DFT results

Formula	Symmetry	Case	measured	Theory	Theoretical band gap Eg [eV]
NbW2Si6	C222, #21	-	-	HSE12s	0.0
RaAlInTe4	I222, #23	uniaxially strained by +2.4% along [100]	-	HSEsol	2.0
In3N2P	P3m1	-	-	HISS	0.0
Na2TlPO4	I-42m, #121	-	-	PBEsol	3.5
YCuIn3	Fmm2	-	-	HISS+SOC	0.0
SnGe5	P3m1, #156	-	-	WC	0.0
SnB2TiS6	R-3, #148	(0001)-plane biaxial strain: +1%, cell clamped out of plane	-	TM	0.3
GaSbOS2	P4/nmm	-	-	r2SCAN+rVV10	0.0
Ag2SnSSe2	Cmc21, #36	-	-	HISS	1.4
MgCd2S3	P-3m1	-1.5% biaxial strain in the (0001) plane, other dimensions held	-	WC	0.7
In2O3	R-3	+1.5% shear strain between [11-20] and [1-100]	unstrained In2O3 (Ia-3): band gap 2.6 eV	HSE06	2.7
Mo2Ru	I4/mmm, #139	at the lattice parameters of Ta2Ru	-	HSEsol	0.0
α-quartz GeO2	P3121	+3% biaxial strain in the (0001) plane	unstrained GeO2 (hexagonal, quartz type, P3121): band gap 6.6 eV	DD-RSH-CAM	7.9
Ga2AlP2As	Imm2, #44	(010)-plane biaxial strain: +3%, cell clamped out of plane	-	HSE06	2.1
SrLaAuSTe2	Cmcm	+0.8% biaxial strain in the (001) plane	-	r2SCAN	1.1
Cu3Ni3Sn2	Fmmm	+3% biaxial strain in the (100) plane, other dimensions held	-	r2SCAN	0.0
cobalt monoboride	Cmcm, #63	+3.38% shear deformation between [010] and [100]	unstrained CoB (Pnma): band gap 0 eV (a metal, no gap)	optB88-vdW	0.0
ScPt2Al3	P6/mmm	-	-	r2SCAN+SOC	0.0
ordered Mg0.5Hg0.5Se0.75Te0.25	P3m1, #156	(0001) biaxial strain, ε = +2%	-	HSEsol	0.8
FeCoB	Ima2	-	-	HSEsol	0.0
CdSiPAs	I212121, #24	at the lattice parameters of MgSiPAs	-	r2SCANh	1.8
Hg2Zn4S3Se3	P3m1	-2% uniaxial strain along [0001]	-	DD-r2SCANH	1.8
CdZn2S2Se	I-4m2, #119	under 2 GPa pressure	-	PBEsol+D3(BJ)	1.3
Cu2ZnI4	I-42m, #121	-	Cu2ZnI4 (I-42m): band gap 3.1 eV (film, optical absorption)	LDA	1.6